Computed values

Compound  Symmetry  Case  Method  Remark  Result  experiment
Cs2 Li1 S4 V1  Fddd  -1.2% strain applied along the [010] axis  GLLB-SC  -  calculated lowest direct band-gap energy E_dir 2.714 eV  -
La1 Sb1 Te4  P-6m2  -  DFT (LDA)  -  average volume per atom 33.7 Å³/atom  -
Br1 I2 Pb1 Rb1  Pmmm  pressure: 2 GPa  DFT-PBEsol  -  average volume per atom 39.0 Å³/atom  -
ordered In0.5Al0.5N  P3m1  +2% biaxial (0001) strain at constant perpendicular cell length  DFT (LDA)  -  wavenumber of the lowest-lying optical phonon at the Brillouin zone centre (negative if imaginary) 151.1 cm-1  -
Ge2 Hf1 O8 Sn1  I-4  +1.6% uniaxial deformation along [001], cell otherwise fixed  HSE06@PBE  -  calculated lowest direct band-gap energy E_dir 4.046 eV  -
2H-Ag  -  -0.5% strain applied along the [0001] axis  DFT-PBEsol  -  DOS near EF (about ±0.2 eV) 0.296 states/eV per atom  -
I1 Mg2 P1  P3m1  -  PET-OMAD-S (machine-learned potential)  -  GH 10.26 GPa; Hill-averaged Young's modulus 27.15 GPa; elastic constant C11 60.02 GPa; elastic constant C12 31.82 GPa; elastic constant C13 9.38 GPa; elastic constant C33 30.90 GPa  -
GeSe  -  sheet  PW91  -  CBM depth below vacuum 3.49 eV  -
O2 Pb1 Sn1  -  2D sheet, +1% in-plane biaxial strain  DFT-PBE  -  nearest-neighbor distance averaged over all atoms 2.301 Å; thickness excluding van der Waals radii 2.359 Å; minimum first-shell coordination distance d_min of Sn 2.288 Å; first-shell Sn bond distance (max.) 2.288 Å  -
TiTaGe2  Amm2  -  DFT-PBEsol  -  wavenumber of the lowest-lying optical phonon at the Brillouin zone centre (negative if imaginary) 97.49 cm-1  -
Ga1 In2 N3  P3m1  -  PET-MAD-S 1.6 (machine-learned potential)  -  bulk modulus B0 150 GPa  -
Hf1 O6 V1 Zr1  P3m1  -  DFT-PBEsol  -  average volume per atom 10.0 Å³/atom  -
ordered Si0.5Ge0.5  Pm  +1.6% strain applied along the [010] axis  GFN1-xTB (tight binding)  doubtful: the gap is so narrow that the bands may be crossed or inverted  calculated lowest direct band-gap energy E_dir 0.045 eV  -
Pb6 S5 Se1  C2/m  +3% biaxial (001) strain at constant perpendicular cell length  revTPSS  -  calculated lowest direct band-gap energy E_dir 0.585 eV  -
ordered CuSn0.5Ge0.5O3  R3  -  DFT (LDA)  -  DOS near EF (about ±0.2 eV) 0.571 states/eV per atom; spin polarisation in the vicinity of the Fermi level -98.22 %; max. atomic spin moment ms 0.640 Bohr magnetons  -
ordered Ge0.5Si0.5O2  Cmmm  +3% biaxial (001) strain at constant perpendicular cell length  DFT-PBEsol  -  nearest-neighbor distance averaged over all atoms 1.839 Å; minimum first-shell coordination distance d_min of Ge 1.871 Å; first-shell Ge bond distance (max.) 2.005 Å  -
F2 O1 Sn2  C2/m  -0.75% strain applied along the [001] axis  rev-vdW-DF2  -  first-shell O bond distance (max.) 2.125 Å; average transverse strain 0.290 %  -
Cl1 Sc1 Te3 Zn2  P-6m2  -  DFT-PBE  doubtful: it includes the strain energy of another functional's geometry  E_f -0.57 eV/atom  -
Pd1 Pt4  C2/m  -  EAM (force field)  -  average volume per atom 14.9 Å³/atom  -
TlGaSSe  P3m1  -  PBE+D3(BJ)  -  average volume per atom 25.6 Å³/atom  -
Mn1 Nb1 Si1  P-62m  ε_biax = -1.5% in the (0001) plane  PET-OMat-S (machine-learned potential)  -  average volume per atom 13.9 Å³/atom  unstrained Mn1 Nb1 Si1 (P-62m): volume = 14.07 Å³/atom (diffraction)
In2AlSb3  P3m1  -  DFT (LDA)  -  Debye temperature from elastic constants 227.3 K  -
2H-GaAs  -  -  optB88-vdW  doubtful  elastic constant C44 27.61 GPa; Poisson's ratio (Voigt–Reuss–Hill average) 0.243; empirical Vickers hardness estimate 5.360 GPa; polycrystalline P-wave velocity 4.590 km s⁻¹; polycrystalline shear wave velocity 2.675 km s⁻¹; Debye temperature from elastic constants 305.4 K  GaAs (F-43m): Poisson's ratio = 0.24, longitudinal speed of sound = 5150 m/s, transverse speed of sound = 3.35 km/s (300 K); GaAs (zinc blende, F-43m): microindentation hardness = 721 kgf/mm² (20 g load, PMT-3 microhardness tester); GaAs (zincblende, F-43m): Debye temperature = 346 K (from elastic constants)
Ga1 Se1  -  2D sheet, +2% in-plane biaxial strain  HSE06@PBE  -  valence band maximum below the vacuum level 6.21 eV  -